Computed values

When WMoS2Se2 (alloy, P63/mmc) is measured, the optical gap is 1.74 eV (nanostructure, UV-Vis absorbance). With PBE+D3(BJ), we obtain for a sheet of WMoS2Se2 [Cm] (1 layer) a calculated Eg (direct) of 1.707 eV.
Experimentally, GaAs (cubic, F-43m) has a band gap of 1.42 eV (direct). With GLLB-SC, we obtain for 2H-GaAs a calculated Eg (direct) of 0.478 eV.